DFT results

According to PBEsol, AgFeF4 (Cmmm, #65) (uniaxially strained by -0.5% along [100]) has a longest Fe–neighbour distance in the first coordination sphere of 2.015 Å and an average strain perpendicular to the loading direction of 0.170 %.

At the r²SCAN+rVV10 level, FeCo2Te4 (C2/m, #12) (under 10 GPa) shows a net spin moment of 0.19 μB per atom.

At the PBEsol level, HfZrGeO6 (P3m1, #156) shows a calculated minimum direct energy gap of 2.123 eV.

At the PBEsol level, Hf2VN3 (Immm, #71) (AFM stacking of FM (001) layers) shows a net spin moment of 0.00 μB per atom.

According to PET-MAD-S 1.6+D3(BJ) (machine-learned potential), KNaGeF6 (F-43m) (remark: without LO-TO splitting) has a highest optical phonon frequency at Γ of 627 cm^-1.

At the PBE level, GeSi2O6 (C222, #21) ((001) biaxial strain, ε = +0.8%) shows an average volume per atom of 15.0 Å³/atom.

At the LDA level, PbS (P6_3mc, #186) shows a lowest optical-branch frequency at the BZ center (negative for an imaginary mode) of 36.13 cm^-1.

According to PBE+U+D3(BJ)-ATM, ScCu2GaO4 (P-3m1, #164) has an average volume per atom of 12.0 Å³/atom.

At the PET-OMat-S (machine-learned potential) level, TaAl (P4/mmm, #123) (uniaxially strained by +1% along [001]) (remark: without LO-TO splitting) shows a highest optical phonon frequency at Γ of 287 cm^-1.

According to PBE, In2B3N5 (C2) (remark: doubtful: it includes the strain energy of another functional's geometry) has a formation energy of -0.29 eV/atom.

According to PBEsol, δ-MoN (P63mc) (+2% biaxial strain in the (0001) plane) has a strain along the (0001) plane normal of -1.226 %.

At the r2SCAN level, Sr2BiTaO6 (Pmm2, #25) (under 8 GPa) (remark: doubtful) shows a directionally averaged hole effective mass (harmonic mean) of 1.298 m_e.

According to PBEsol, Li2TaNbO6 (R-3, #148) (uniaxially strained by -3% along [11-20]) has an average strain perpendicular to the loading direction of 0.683 %.

According to HSE06@PBE, W3MoS8 (Pmm2, #25) ((010) biaxial strain, ε = -0.5%) has a calculated E_gap of 1.32 eV. Measurements on Mo0.25W0.75S2 (alloy, P63/mmc) find a band gap of 2.27 eV (1 layer, 300 K, scanning tunnelling spectroscopy).

According to PBEsol, a free-standing 2D crystal of BiSbSe3 (isotropic in-plane strain of +1.2%) has a mean NN distance of 2.837 Å, a vertical distance between the top and bottom atoms of 6.857 Å, a shortest Bi–X distance (X in the first shell) of 2.858 Å and a longest Bi–neighbour distance in the first coordination sphere of 3.036 Å.

At the PBE+D3(BJ) level, W3VS8 (Imm2) (-0.5% uniaxial strain along [100]) shows a calculated E_gap of 0.00 eV.

According to PBEsol, Be (P6_3/mmc, #194) has a Drude plasma energy ħω_p averaged over directions of 5.600 eV, an ab-plane unscreened plasma frequency of 5.989 eV, a free-carrier plasma energy in the c direction of 4.727 eV, a direction-averaged resistivity scaling figure of merit (ρ0λ) of 19.77 10⁻¹⁶ Ω m², a ρ0λ within the basal plane of 17.73 10⁻¹⁶ Ω m² and a ρ0λ along c of 25.69 10⁻¹⁶ Ω m².

According to PBEsol, MnFePtPd (Cmmm) has a unit-cell parameter a of 7.652 Å, a b-axis length of 10.57 Å, a unit cell dimension c of 2.725 Å, a theoretical density of 12.42 g cm⁻³, a mean NN distance of 2.601 Å and a shortest Mn–X distance (X in the first shell) of 2.644 Å.

At the PBEsol level, ScNbC2 (P4/mmm, #123) shows a formation energy of -0.65 eV/atom.

At the rev-vdW-DF2 level, C (Fmmm, #69) (uniaxially strained by +2% along [100], zero transverse strain) shows a mean NN distance of 1.427 Å, a shortest C–X distance (X in the first shell) of 1.427 Å and a longest C–neighbour distance in the first coordination sphere of 1.443 Å.

At the PBE level, BaCaTi2O6 (P4/mmm) (-2% uniaxial strain along [001]) shows an elastic strain energy of 4.224 meV/atom and a σ (uniaxial, tension positive) of -5.612 GPa.

According to PBE, scheelite-type SrMoO4 (I4_1/a, #88) (uniaxially strained by +1% along [001]) has a calculated minimum direct energy gap of 3.703 eV.

According to PBEsol, LiPb2O6I (Fm-3m, #225) ((111) biaxial strain, ε = +3%) has an average electron effective mass of 0.86 m_e.

According to PBE, MnCoSn4 (I422, #97) (remark: doubtful) has a unit-cell parameter a of 6.582 Å, a unit cell dimension c of 5.374 Å, a theoretical density of 8.398 g cm⁻³, a mean NN distance of 2.768 Å, a shortest Mn–X distance (X in the first shell) of 2.687 Å and a longest Mn–neighbour distance in the first coordination sphere of 2.808 Å.

At the PBE+D3(BJ) level, Ge9Si (I-4m2, #119) (remark: doubtful: the gap is so narrow that the bands may be crossed or inverted) shows a calculated minimum direct energy gap of 0.114 eV.

At the r²SCAN+rVV10 level, InGaSe2 (P4/ncc, #130) (remark: doubtful: it includes the strain energy of another functional's geometry) shows an energy relative to the P3m1 phase of 16.93 meV/atom.

According to PBE, Hf3NiSi4 (Pm, #6) has a calculated E_gap of 0.00 eV.

At the PBEsol level, CuGaZn (Pmmm, #47) (same cell size and shape as CuGaAl) shows a mean NN distance of 2.498 Å and a mean distance between the zinc site and the 4 closest atoms of 2.507 Å.

At the PBE level, LaScO3 (P3m1) (remark: doubtful: it includes the strain energy of another functional's geometry) shows a formation energy of -3.38 eV/atom.

At the PBE level, Ga2AlAs3 (I-4m2, #119) (same cell size and shape as In2AlAs3) shows a polycrystalline shear modulus in the Voigt-Reuss-Hill approximation of 32.31 GPa, a Hill-averaged Young's modulus of 70.73 GPa, a second-order elastic constant C11 of 75.45 GPa, a second-order elastic constant C12 of 0.39 GPa, a second-order elastic constant C13 of 11.53 GPa and a second-order elastic constant C33 of 63.89 GPa.

At the r²SCAN+D3(BJ) level, Sn (Pm-3m) (started as R-3m) (remark: doubtful: it includes the strain energy of another functional's geometry) shows an energy relative to the Pm-3m phase of -14.11 meV/atom.

According to PBE, Co3PdGe4 (Pm, #6) has a formation energy of -0.18 eV/atom.